Simulation summary

| Compound | Space group | System | Functional | Remark | Result | experiment |
|---|---|---|---|---|---|---|
| HfMoN2 | P-3m1 | +1.5% biaxial strain in the (0001) plane | GGA-PBE | - | strain perpendicular to the (0001) plane -0.795 % | - |
| erbium vanadium oxide ErVO$_4$ | I$\bar{4}$m2, #119 | - | MACE-MPA-0 (machine-learned potential) | - | lowest Γ-point phonon frequency excluding acoustic modes (imaginary reported as negative) -400.1 1/cm | - |
| ordered CaZr$_{0.5}$Ti$_{0.5}$O$_3$ | P4/mmm, #123 | - | rigid-ion Morse (force field) | - | bulk modulus 180 GPa | - |
| lead tin hafnium oxide Pb$_3$SnHf$_2$O$_9$ | P4/mmm, #123 | - | GGA-PBEsol | doubtful | m$_e$* 0.28 m_0 | - |
| ordered PtIrSi$_{0.5}$Ge$_{1.5}$ | Pm, #6 | - | GGA-PBEsol | - | DOS within ~0.2 eV of E$_F$ 0.148 states/eV per atom | - |
| tetragonal Cu$_2$HgI$_4$ | - | - | GGA-PBEsol | - | mean atomic volume 31.5 Å³ per atom | volume = 32.45 Å³/atom (diffraction) |
| WTiCGe | R3m, #160 | - | r²SCAN | - | mean atomic volume 13.5 Å³ per atom | - |
| NaAgO | R3m | - | MACE-MPA-0 (machine-learned potential) | - | elastic modulus C$_{44}$ 21.96 GPa | - |
| LaBiCr2O6 | R3 | at 5 GPa | r²SCAN | - | m$_e$* 0.47 m_0 | - |
| ordered Sr$_{0.5}$Ca$_{0.5}$HfO$_3$ | I$\bar{4}$2m, #121 | ε$_{biax}$ = -1.2% in the (001) plane | r²SCAN | doubtful | directionally averaged hole effective mass (harmonic mean) 0.865 m_0 | - |
| zinc cadmium magnesium oxide ZnCdMg$_4$O$_6$ | Cm, #8 | - | GGA-PBE | - | enthalpy of formation -1.85 eV/atom | - |
| intermetallic Co$_3$Ni$_4$Cu | P4mm, #99 | +2% [100] uniaxial strain, lateral dimensions fixed | GGA-PBE | - | DOS within ~0.2 eV of E$_F$ 1.253 states/eV per atom; spin polarization P close to the Fermi level -72.93 %; largest local magnetic moment (spin contribution) 1.751 Bohr magnetons; elastic strain energy 4.454 meV/atom; uniaxial stress (tension positive) 6.245 GPa | - |